At the PBE level, Cu replacing Fe in awaruite (Ni3Fe) (1 of 8 replaced) shows a lattice constant a of 3.542 Å, a mean distance from the doped site to its 12 nearest neighbours of 2.522 Å and a change in volume per atom of -0.185 %.

According to PBEsol, lithium silver germanide (Li2AgGe) in No. 225 has a lattice constant a of 6.178 Å, a density of 5.474 g/cm³, a mean distance to the nearest neighbour of 2.675 Å and a shortest distance between two atoms of 2.675 Å.

At the PBEsol level, Pb substituting for Al (site 1 of 2) in In2AlN2As in Pm (1 in 4) shows a lattice constant a of 6.912 Å, a lattice constant b of 3.550 Å, a lattice constant c of 8.881 Å, a mean distance from the doped site to its 3 nearest neighbours of 2.511 Å and a change in volume per atom of 7.330 %.

According to PBE+D3(BJ), Cd replacing Ga (next to 1 Ga and 3 Se) in In2Ga2SSe3 in No. 156 (12.5% Cd-doped) has a lattice constant a of 3.889 Å, a lattice constant c of 16.04 Å, a mean distance from the doped site to its 4 nearest neighbours of 2.607 Å and a change in volume per atom of 0.607 %.

According to PBEsol, ordered NaCl0.6Br0.4 in No. 12 has a lattice constant a of 12.79 Å, a lattice constant b of 5.739 Å, a lattice constant c of 9.050 Å, a density of 2.692 g/cm³, a mean distance to the nearest neighbour of 2.805 Å and a β of the conventional cell of 134.9 °.

According to PBE, scandium gallium aluminum nitride (ScGaAlN3) in No. 156 has a lattice constant a of 3.051 Å and a lattice constant c of 7.392 Å.

According to PBEsol, yttrium scandium nitride (YSc2N3) in No. 164 has a lattice constant a of 3.256 Å and a lattice constant c of 7.974 Å.

According to PBEsol, N replacing O in 1T-Li2MnO2 (16.7% N-doped) has a lattice constant a of 3.151 Å, a lattice constant c of 5.209 Å, a mean distance from the doped site to its 7 nearest neighbours of 2.067 Å and a change in volume per atom of -1.481 %.

In experiments on YNi2B2C (I4/mmm), a = 3.53, c = 10.57 Å (body-centered tetragonal, single crystal, x-ray diffraction). According to PBE, yttrium nickel borocarbide (YNi2B2C) in No. 139 has a lattice constant a of 3.545 Å and a lattice constant c of 10.41 Å.

At the PBE level, indium gallium aluminum nitride (In2Ga3AlN6) in No. 156 shows a lattice constant a of 3.318 Å and a lattice constant c of 16.31 Å.

At the r2SCAN level, Ga replacing B in molybdenum boride (Mo3B2) in No. 127 (1 of 12 replaced) shows a lattice constant a of 6.073 Å, a lattice constant c of 3.167 Å, a mean distance from the doped site to its nearest neighbour of 2.136 Å and a change in volume per atom of 2.820 %.

According to PBEsol, Ga3BP3Sb in P3m1 has a lattice constant a of 3.772 Å and a lattice constant c of 12.75 Å.

According to PBEsol, ordered Ga0.25In0.75Sb in No. 38 has a lattice constant a of 4.540 Å, a lattice constant b of 9.090 Å and a lattice constant c of 12.84 Å.

At the r2SCAN+D3(BJ) level, P replacing S in SnPtSSe3 in No. 156 (1 of 4 replaced) shows a lattice constant a of 3.760 Å, a lattice constant c of 10.84 Å, a mean distance from the doped site to its 3 nearest neighbours of 2.587 Å and a change in volume per atom of -4.131 %.

At the r2SCAN level, Hg replacing Ga in indium gallium zinc oxide (InGaZnO4) in No. 160 (1 of 4 replaced) shows a lattice constant a of 3.369 Å, a lattice constant c of 25.77 Å, a mean distance from the doped site to its 5 nearest neighbours of 2.143 Å and a change in volume per atom of 3.575 %.

At the PBEsol level, a freestanding sheet of tantalum molybdenum sulfide (TaMoS4) shows a lattice constant a of 3.233 Å, a lattice constant b of 5.608 Å and a height between the outermost atoms of 3.112 Å.

According to r2SCAN, Br replacing S in Mg3SSeTe in No. 44 (1 of 5 replaced) has a lattice constant a of 4.312 Å, a lattice constant b of 4.323 Å, a lattice constant c of 17.92 Å, a mean distance from the doped site to its 4 nearest neighbours of 2.806 Å and a change in volume per atom of 2.540 %.

At the PBE level, magnesium aluminum boride (MgAl3B8) in No. 191 shows a lattice constant a of 3.025 Å and a lattice constant c of 13.31 Å.

Measurements on ThPt2Si2 (P4/nmm) find a = 4.255, c = 9.784 Å (diffraction). According to r2SCAN, thorium platinum silicide (ThPt2Si2) in No. 129 has a lattice constant a of 4.276 Å, a lattice constant c of 9.803 Å, a density of 12.57 g/cm³, a mean distance to the nearest neighbour of 2.610 Å and a shortest distance between two atoms of 2.436 Å.

According to PBEsol, CuPt-ordered InAlP2 in R3m has a lattice constant a of 4.009 Å and a lattice constant c of 19.66 Å.

According to PBEsol, AgCuCl2 in P3m1 has a lattice constant a of 3.787 Å, a lattice constant c of 6.832 Å, a density of 4.742 g/cm³, a mean distance to the nearest neighbour of 2.322 Å and a mean distance from Ag to its 4 nearest neighbours of 2.543 Å.

According to PBE, Ge replacing Si (9-fold site) in tetragonal pentatantalum trisilicide (8.33% Ge-doped) has a lattice constant a of 6.571 Å, a lattice constant c of 11.95 Å, a mean distance from the doped site to its 9 nearest neighbours of 2.631 Å and a change in volume per atom of 0.413 %.

In the lab, CdTeMoO6 (P-421m) shows a = 5.284, c = 9.059 Å (powder X-ray diffraction) and a density of 5.682 g/cm³ (tetragonal, X-ray density from lattice parameters). At the PBE+D3(BJ) level, CdTeMoO6 in No. 113 shows a lattice constant a of 5.280 Å, a lattice constant c of 9.077 Å, a density of 5.670 g/cm³, a mean distance to the nearest neighbour of 1.867 Å and a mean spacing of the layers of 9.077 Å.

According to PBEsol, As replacing S (site 2 of 7) in cadmium zinc sulfide (Cd5Zn2S7) in No. 160 (14.3% As-doped) has a lattice constant a of 3.987 Å, a lattice constant c of 71.41 Å, a mean distance from the doped site to its 4 nearest neighbours of 2.633 Å and a change in volume per atom of 1.102 %.